Calculated properties

Within GAM, SnAlBa2As (space group P21/m, monoclinic) is found to have an average volume per atom of 38.4 Å^3/atom.

Within r²SCAN, La2Pt3Hg3 (space group Amm2) is found to have an average volume per atom of 23.1 Å^3/atom.

Within PET-OMAD-S (machine-learned potential), Sb2AlP2As (space group I4/mmm, tetragonal) is found to have an average volume per atom of 20.4 Å^3/atom.

Within HSE06+D3, HI3 (space group P21/m, monoclinic) (at 4.5 GPa) is found to have an average volume per atom of 28.7 Å^3/atom.

Within r²SCAN, GaNbTaC (space group Pm, monoclinic) is found to have an average volume per atom of 14.3 Å^3/atom.

Within GAM, rock-salt InP (+2.4% [110] uniaxial strain) is found to have an average volume per atom of 22.0 Å^3/atom. Experiment gives unstrained InP (F-43m) a volume of 25.41 Å³/atom (diffraction).

AlScBa3O6 (space group I4mm, tetragonal) was studied in GGA-PBEsol, where its average volume per atom equals 15.5 Å^3/atom.

Within HSE, Pt3PdSe8 (space group R-3, rhombohedral) (biaxial ε∥ = +2.4%, (0001) plane) (remark: doubtful: the cells may differ in a second way, such as a distortion that only some of them made, so their differences needn't come from the stated change) is found to have an average volume per atom of 20.1 Å^3/atom.

Within LDA, Sn3Te (space group P4/mmm, tetragonal) is found to have an average volume per atom of 28.9 Å^3/atom.

Within r²SCAN, ordered In0.2Ga0.8P (space group Cm, monoclinic) is found to have an average volume per atom of 21.2 Å^3/atom.

Within r2SCAN+rVV10, hexagonal BN (+0.5% [1-100] uniaxial strain) is found to have an average volume per atom of 8.9 Å^3/atom. As measured, unstrained BN (P63/mmc) has a volume of 9.04 Å³/atom (diffraction).

Zn2PbO3 (space group Immm, orthorhombic) was studied in r²SCAN, where its average volume per atom equals 12.6 Å^3/atom.

Within r²SCAN, HgKS (space group C2/m, monoclinic) is found to have an average volume per atom of 28.3 Å^3/atom.

Within GGA-PBEsol, VSTe (space group I212121, orthorhombic) is found to have an average volume per atom of 25.5 Å^3/atom.

Within r²SCAN, calcite-type FeBO3 (space group R-3c) (+2% uniaxial strain along [0001]) is found to have an average volume per atom of 9.0 Å^3/atom. In the lab, unstrained FeBO3 (R-3c) shows a volume of 8.95 Å³/atom (diffraction).

Within optB88-vdW, AlAuSiSe4 (space group I-4, tetragonal) is found to have an average volume per atom of 24.7 Å^3/atom.